First-principles data

crystal; symmetry; case; functional; remark; result; measured
LaMnSi2 (lanthanum manganese silicide); Cmcm; (100) in-plane biaxial strain of -1%; AM05; -; "electronic density of states near the Fermi level (within about 0.2 eV) 0.482 states/eV per atom; degree of spin polarisation around E_F -24.37 %; maximum local spin moment 1.848 Bohr magnetons"; unstrained LaMnSi2 (TbFeSi2 type, Cmcm): ordered moment 2.07 μB (for Mn, neutron diffraction)
rock-salt SnSe; Fm-3m; -; r2SCAN meta-GGA; -; incompressibility 54 GPa; SnSe (alpha-SnSe, GeS type, orthorhombic Pnma): bulk modulus 31.1 GPa (synchrotron powder XRD in DAC)
HfSn2O6 (hafnium tin oxide); P-3m1; -; GGA-PBEsol; -; volume per atom 10.9 Å³ per atom; -
Ta2MoLi intermetallic; Fm-3m; in the Ta2MoZn lattice; WC; -; calculated bandgap 0.00 eV; -
Cu2In intermetallic; Amm2; -; GGA-PBE; -; "volumetric mass density 8.437 g/cm³; mean nearest-neighbour (NN) spacing 2.671 Å; length of lattice vector a 4.248 Å; b lattice parameter 3.037 Å; c-axis lattice parameter 14.76 Å; mean Cu-site bond distance (CN = 12) 2.812 Å"; -
ordered GaSe0.25S0.75; -; 2D sheet, in-plane uniaxial ε = -0.8%, ⊥ shortest lattice translation; GGA-PBEsol; doubtful; ionisation energy 6.18 eV; -
ordered W0.75Mo0.25Si2; C2/m; -2.25% uniaxial deformation along [100]; r²SCAN+rVV10; -; calculated bandgap 0.00 eV; -
ScInN2; C2/m; -1.2% uniaxial strain along [001]; GGA-PBE; -; "d_max from Sc to its first coordination shell 2.306 Å; avg. transverse strain ε_T 0.299 %"; -